First-principles data

compound	space group	case	functional	remark	result	experimental value
CsAl3Sb2Te2	R3m, No. 160	-	HSE06+D3	-	theoretical band gap 0.0 eV	-
Li2Si4O9	P21/c	-	r²SCAN	-	bulk modulus 60 GPa	-
CsBa2La4Al3Ti2Ta2O22	Cmcm, No. 63	-	r²SCAN	-	volume 13 Å³/atom	-
Ta-Mn-Al compound TaMnAl	Cmcm, No. 63	(010) facet	r²SCAN	-	surface energy 2.4 J/m2	-
Bi2Po3	C2/m, No. 12	-	r2SCAN+D4	-	energy of formation -0.1 eV/atom	-
SrIrTlH6	F-43m	Na on Sr's site	r2SCAN, against HSE06's band edges	-	dopant acceptor level above the valence-band top 1.11 eV; defect's deepest level, from the nearer band edge 1.11 eV	-
calcium yttrium thorium carbide CaY6ThC10	Pm, No. 6	-	GGA-PBEsol	-	bulk modulus 101 GPa	-
(110) Ca2MgTeO6 surface	P-1, No. 2	-	r²SCAN	-	surface energy 1.0 J/m2	-
Cu2SiS3	Cmc2_1, No. 36	-	HSE	-	theoretical band gap 1.1 eV	Cu2SiS3 (Cc): band gap = 2.56 eV (powder)
Hf-Cu-Pb compound Hf8Cu5Pb2	P4/mmm, No. 123	(001) facet	r²SCAN	on (001), next to Pb	barrier to splitting gaseous H2 in r2SCAN 1.67 eV; energy of H2's fragments side by side in r2SCAN 1.36 eV; transition-state energy for splitting H2 in r2SCAN 1.67 eV	-
NaMgP	P4/nmm	-	r²SCAN	-	bulk modulus 41 GPa	-
CsB2C12	P6/m	-	r²SCAN	-	density 2.07 g/cm³; energy above competing phases 70 meV/atom; cohesive energy 6.99 eV/atom; states at Fermi level 0.17 per eV per atom	-
ordered SiSe0.5S1.5	C2/c, No. 15	-	r²SCAN	-	net moment 0.0 μB/atom	-
WO3 (tungstic oxide)	I4_1md, No. 109	-	r2SCAN+U	-	energy of formation -2.2 eV/atom	WO3 (yellow, P21/c): formation enthalpy = -840 kJ/mol (298 K)
Sr-Ni-Al compound SrNi7Al8	R-3m, No. 166	He_i	r²SCAN	in a cell of 48 atoms	binding energy of one added He atom -1.08 eV; volume that one added He atom takes up 4.6 Å³	-
orthorhombic perovskite lanthanum gallium oxide	-	neutral Vac_O	HSE	-	change of the net moment by a vacancy 0.00 μB	-